First-principles data

| Formula | Symmetry | Case | Functional | Remark | Result | experiment |
|---|---|---|---|---|---|---|
| V₃MnLi₂O₈ | R3m, rhombohedral | uniaxial strain ∥ [0001]: -1.5%, transverse dimensions constant | revTPSS | - | hole conductivity effective mass (directional harmonic mean) 2.070 mₑ; largest local magnetic moment (spin contribution) 4.185 μ_B | - |
| lead metastannate | Amm2, orthorhombic | - | DFT (PBE) | without LO-TO splitting | highest optical phonon frequency at Γ 603 1/cm | - |
| MoZrTe₄ | P-6m2, hexagonal | - | rev-vdW-DF2 | - | formation enthalpy -0.46 eV/atom | - |
| Ga4Al2P3As3 | P3m1 | +1% uniaxial strain along [11-20] | r²SCAN+D3(BJ) | - | electron band mass 0.15 mₑ | - |
| NaSbTe₂ | R-3m, rhombohedral | - | PBE+D3(BJ) | - | atomic volume 30.9 Å3/atom | - |
| GeSi2N4 | P21/m | +2% biaxial strain in the (001) plane | HSE06@PBE | - | calculated energy gap 4.68 eV | - |
| Hg₃Mg₃S₄Se₂ | Cm, monoclinic | - | WC | - | atomic volume 20.2 Å3/atom | - |
| PtIr₇ | Cmmm, orthorhombic | - | r2SCAN meta-GGA | - | a 5.461 angstrom; unit-cell parameter b 7.729 angstrom; cell length c 5.464 angstrom; ρ 22.18 g/cc; average nearest-neighbor distance ⟨dNN⟩ 2.714 angstrom; minimum first-shell distance around Pt 2.730 angstrom | - |
| Ge₂SiN₄ | Cc, monoclinic | -4.5% equibiaxial strain in (010) | DFT (PBEsol) | - | distance from Si to its farthest first-shell neighbor 1.745 angstrom; strain perpendicular to the (010) plane 2.755 % | - |
| hafnium(IV) telluride | - | freestanding sheet | PW91 | - | lowest zone-center optical phonon frequency (negative if imaginary) 87.00 1/cm | - |
| K2HfCl6 | Fm-3m | - | DFT (PBE) | - | B0 12 GPa | - |
| AlZnScO₄ | R3m, rhombohedral | -3.6% equibiaxial strain in (0001) | HSE06 hybrid DFT | - | calculated energy gap 5.08 eV | - |
| TiRu6Ge3Si3 | P3m1 | - | DFT (PBE) | - | atomic volume 15.0 Å3/atom | - |
| ZrTaCN | R3m, rhombohedral | - | DFT (PBEsol) | - | formation enthalpy -1.24 eV/atom | - |
| GeBi₂Sb₂Te₇ | P3m1, trigonal | +3% equibiaxial strain in (0001) | rev-vdW-DF2 | - | atomic volume 33.3 Å3/atom | - |
| defect chalcopyrite zinc selenogallate | - | - | DFT (PBE) | - | electron band mass 0.14 mₑ | - |
| Fe₆ScGe₆ | P6/mmm, hexagonal | spin-unpolarized | r2SCAN meta-GGA | - | calculated energy gap 0.00 eV | - |
| AlNi₂ | P-3m1, trigonal | +2% equibiaxial strain in (11-20) | DFT-LDA | - | strain perpendicular to the (11-20) plane -1.464 % | - |
| yttrium orthoniobate | P2₁/c, monoclinic | -1.5% equibiaxial strain in (100) | PET-OMAD-S (machine-learned potential) | - | strain energy 5.413 meV atom⁻¹; average in-plane normal stress (+ tensile, − compressive) -4.483 GPa | - |
| palladium(II) metaarsenate | P-31m, trigonal | - | PET-OMat-S (machine-learned potential) | - | B0 133 GPa | - |
| ordered VSn₀.₅Si₀.₅H | Pmm2, orthorhombic | - | DFT (PBEsol) | - | formation enthalpy -0.15 eV/atom | - |
| Cu₂In | P-3m1, trigonal | - | DFT (PBE) | - | ρ 8.200 g/cc; average nearest-neighbor distance ⟨dNN⟩ 2.626 angstrom; a 2.993 angstrom; cell length c 6.314 angstrom; mean bond length between the In site and its 12 nearest neighbours 2.910 angstrom | - |
| TaBiCs₄Cl₁₂ | R-3m, rhombohedral | -1% equibiaxial strain in (0001) | PW91 | - | hole conductivity effective mass (directional harmonic mean) 3.185 mₑ | - |
| Al₈Fe₄Th | I4/mmm, tetragonal | - | DFT (PBEsol) | - | atomic volume 14.6 Å3/atom | - |
| Pt₂Gd₂O₇ | Fd-3m, cubic | - | PBE+U | - | net magnetic moment μ 1.27 μB per atom | - |
| AlInScN₃ | I4mm, tetragonal | - | GW (G0W0 from PBE) | - | calculated energy gap 1.93 eV | - |
| WTa | Cmmm, orthorhombic | +2.4% equibiaxial strain in (001) | DFT (PBEsol) | - | atomic volume 16.9 Å3/atom | - |
| hexagonal LiO | P63/mmc | +1.5% biaxial strain in the (0001) plane | DFT-LDA | - | electron band mass 0.93 mₑ | - |
| rock-salt scandium monoselenide | Fm-3m, cubic | +0.8% [111] uniaxial strain | MACE-MPA-0 (machine-learned potential) | - | atomic volume 20.4 Å3/atom | unstrained ScSe (Fm-3m): volume = 20.09 Å³/atom (diffraction) |
| γ-dicobalt silicate | - | +2% [001] uniaxial strain | rigid-ion Morse (force field) | - | strain energy 2.268 meV atom⁻¹; axial stress under uniaxial loading (tensile positive) 3.664 GPa | - |
| Au₃Se₂ | P-42₁m, tetragonal | - | r²SCAN+rVV10 | doubtful: it includes the strain energy of another functional's geometry | formation enthalpy 0.18 eV/atom | - |
| TaNbP2 | P3m1 | - | r2SCAN meta-GGA | - | atomic volume 19.7 Å3/atom | - |